Simulation summary

PBEsol+DMFT gives Mo2As3 [C2/m] (-2% uniaxial strain along [001]) a computed Eg of 0.00 eV.

vdW-DF2 predicts that hexagonal Pt₃C [#182] has a volume per atom of 15.1 Å^3/atom.

DFT (PBEsol) gives delta-Ni₂Al₃ [#164] ([11̄00], [112̄0] shear strain component = +3%) a DOS near EF (about ±0.2 eV) of 0.265 states/eV per atom, an elastic strain energy of 3.122 meV per atom and a σ_shear of 2.499 GPa.

DFT (r2SCAN) predicts that PbMo6C3Ge4 [R3m] has a crystal density of 8.466 g/cm³, an average nearest-neighbor distance of 2.304 Å, an a-axis length of 3.018 Å, a unit-cell parameter c of 82.75 Å and an average Mo-site bond length (first coordination sphere) of 2.432 Å.

HSE12s gives orthorhombic CrNb₁₁ [#65] a volume per atom of 17.3 Å^3/atom.

DFT (r2SCAN) predicts that hexagonal Ni₆VGe₆ [#191] has a wavenumber of the lowest-lying optical phonon at the Brillouin zone centre (negative if imaginary) of -69.60 cm⁻¹.

r2SCAN+rVV10 predicts that trigonal Hf₂NbSe₂Te₄ [#156] has a volume per atom of 28.5 Å^3/atom.

MACE-MPA-0 (machine-learned potential) gives tetragonal Co₃ZrSc₂ [#123] a formation energy of -0.35 eV/atom.

DFT (PBEsol) predicts that MgHgPb2As4 [I-4] has a volume per atom of 29.4 Å^3/atom.

r2SCAN+rVV10 predicts that monoclinic PdSiSe₃ [#12] (under uniaxial strain of -1% in the [100] direction) has a volume per atom of 23.8 Å^3/atom.

RS-DDH gives monoclinic ZrTeS₄ [#10] a computed smallest valence-to-conduction band gap at the same k-point of 1.483 eV.

HSE06+D3(BJ) gives trigonal Ga₂Mg₂O₂Se₃ [#164] a computed smallest valence-to-conduction band gap at the same k-point of 1.071 eV and a hole effective mass (harmonic mean over directions) of 0.423 mₑ.

DFT (r2SCAN) predicts that low-temperature monoclinic BiBaO₃ [#14] (+3% isotropic strain within the (001) plane) has a computed Eg of 0.23 eV.

LAK predicts that monoclinic Sn₂CdNa₆ [#12] has a DOS near EF (about ±0.2 eV) of 0.079 states/eV per atom.

DFT (r2SCAN) predicts that rhombohedral Al₃Ga₄P₂As₅ [#160] has an a-axis length of 3.969 Å, a unit-cell parameter c of 68.03 Å, a crystal density of 4.274 g/cm³ and an average nearest-neighbor distance of 2.418 Å.

DFT (r2SCAN) predicts that hcp Ni [#194] has a stiffness matrix element C13 of 118.6 GPa, a stiffness matrix element C33 of 351.1 GPa, a stiffness matrix element C44 of 59.00 GPa, a highest spin moment of any atom of 0.746 Bohr magnetons, an isotropic Poisson ratio (VRH) of 0.313 and a polycrystalline longitudinal sound velocity of 5.973 km s⁻¹. In the lab, Ni (Fm-3m) shows an ordered moment of 0.6 μB (for Ni, reduced to saturation at 0 K), a Poisson's ratio of 0.312 (polycrystal, 293 K, soft) and a longitudinal speed of sound of 5630 m/s (from measured elastic properties).

rev-vdW-DF2 gives tetragonal GaIn₂Te₂S [#99] a volume per atom of 28.8 Å^3/atom.

PET-OMat-S (machine-learned potential) predicts that tetragonal Fe₄WV₅ [#123] has a volume per atom of 12.5 Å^3/atom.

DFT (PBEsol) gives Fe2Pd3 [Cmcm] (spins 90° spiral) an average nearest-neighbor distance of 2.628 Å.

PET-MAD-S 1.6 (machine-learned potential) predicts that Sn2C11Si [R3m] has a formation energy of 0.58 eV/atom.

PET-OMat-S (machine-learned potential) gives Ni3Pt5Si4 [I-42m] (I-42m order with 75% unlike pairs) a formation energy of -0.62 eV/atom.

DFT (r2SCAN) gives rhombohedral Hg₆PbTe₇ [#160] an a-axis length of 4.663 Å, a unit-cell parameter c of 82.89 Å, a crystal density of 7.354 g/cm³ and an average nearest-neighbor distance of 2.866 Å.

DFT (PBEsol) gives tetragonal Zn₃CuPt₄ [#139] a DOS near EF (about ±0.2 eV) of 0.273 states/eV per atom, a G_Hill of 69.92 GPa, a modulus of elasticity (Hill average) of 188.7 GPa, a stiffness matrix element C11 of 290.6 GPa, a stiffness matrix element C12 of 167.6 GPa and a stiffness matrix element C13 of 185.5 GPa.

DFT (PBEsol) predicts that orthorhombic Al₄CuAg₃ [#47] has a computed Eg of 0.00 eV.